Simulation summary

Formula & Space group & Case & Functional & Remark & Result & expt. \\
\hline
2H-InCuO2 & - & - & DFT-LDA & - & volume per atom 13 Å^3/atom & InCuO2 (R-3m): volume 13.60 Å³/atom (diffraction) \\
AgCo3 & Pmmm, No. 47 & ε_biax = -3% in the (001) plane & r2SCAN meta-GGA & - & magnetic moment per atom 1.4 μ_B/atom & - \\
Cu5Cd3O8 & Imm2, No. 44 & - & PBE+D3(BJ) & - & formation energy per atom -0.5 eV atom⁻¹ & - \\
14H-SiC & P3m1 & +3% biaxial strain in the (10-10) plane, other dimensions held & revPBE & - & calculated energy gap 1.5 eV & unstrained SiC (6H, P63mc): band gap 3.02 eV (indirect) \\
Fe6Ta7 & R-3m, No. 166 & ε_biax = +1.6% in the (0001) plane & r2SCAN meta-GGA & - & magnetic moment per atom 0.8 μ_B/atom & - \\
AsSbSe3 & - & atomically thin sheet & DFT (PBEsol) & without LO-TO splitting & maximum zone-center phonon frequency (no LO-TO splitting) 234 1/cm & - \\
Al2SbAs & R3m & - & PET-OMat-S (machine-learned potential) & - & volume per atom 27 Å^3/atom & - \\
Mg3PAs & Cmme, No. 67 & ε_biax = -1% in the (100) plane & PET-OMAD-S+D3(BJ) (machine-learned potential) & - & elastic strain energy 1.782 meV/atom; average in-plane stress (σxx + σyy)/2 (tensile > 0) -1.353 GPa & - \\
W2GaCuO8 & P2, No. 3 & - & MACE-MPA-0 (machine-learned potential) & - & volume per atom 11 Å^3/atom & - \\
BiLiO3 & R-3c, No. 167 & - & AM05 & - & average electron effective mass 0.57 mₑ & - \\
ordered TlTa0.5Nb0.5O3 & P4/mmm, No. 123 & +3% strain along [110], no Poisson relaxation & DFT-LDA & doubtful: it includes the strain energy of another functional's geometry & elastic strain energy 22.30 meV/atom & - \\
MgSnCd2O4 & P4mm, No. 99 & - & r2SCAN+D3(BJ) & - & volume per atom 14 Å^3/atom & - \\
SnSi3Ge4 & Amm2 & - & DFT-LDA & - & volume per atom 23 Å^3/atom & - \\
Hf2CSi & Pmc21, No. 26 & - & RPBE & - & DOS near EF (about ±0.2 eV) 0.219 states/eV per atom & - \\
4H-Ge & - & - & DFT-LDA & doubtful: the gap is so narrow that the bands may be crossed or inverted & calculated energy gap 0.1 eV & - \\
Al4NiCo3 & R3, No. 146 & ε_[11-20] = -1.5%, uniaxial & DFT-LDA & - & DOS near EF (about ±0.2 eV) 0.775 states/eV per atom & - \\
Zn2SnMgO4 & Cm, No. 8 & ε_[001] = +3%, uniaxial & rev-vdW-DF2 & - & a 4.912 Å; lattice constant b 4.237 Å; c 10.06 Å; density 5.527 g/cc; mean nearest-neighbor separation 2.040 Å; minimum first-shell coordination distance d_min of Sn 2.142 Å & - \\
ordered Hf0.5Zr0.5O2 & I-4m2, No. 119 & - & DFT (PBE) & - & lowest optical phonon frequency at Γ (imaginary shown as negative) 126.9 1/cm; average electronic part of the relative permittivity 4.258 & - \\
Fe6Co5Ni & Cmmm & +2% biaxial strain in the (100) plane & DFT (PBE) & - & largest Ni–ligand distance in the first coordination shell 2.486 Å; εzz (z normal to the (100) plane) -2.445 % & - \\
anatase-type IrO2 & - & - & DFT-LDA & doubtful: it includes the strain energy of another functional's geometry & formation energy per atom -0.9 eV atom⁻¹ & IrO2 (P42/mnm): formation enthalpy -250 kJ/mol \\
2H-GaSb & - & - & vdW-DF-cx & - & lowest optical phonon frequency at Γ (imaginary shown as negative) 33.66 1/cm & - \\
delafossite AgInO2 & R-3m & -1.2% biaxial strain in the (10-10) plane & HSE06+D4 & - & calculated energy gap 1.7 eV & unstrained AgInO2 (R-3m): optical gap 1.9 eV (optical onset) \\
TiPb2S4Se2 & P-3m1 & on the lattice of TiSn2S4Se2 & r2SCAN+rVV10 & - & DOS near EF (about ±0.2 eV) 0.396 states/eV per atom & - \\
NaNbOH3 & P-1 & at 3 GPa & DFT (PBE) & - & largest Na–ligand distance in the first coordination shell 2.455 Å; relative volume variation -9.140 % & - \\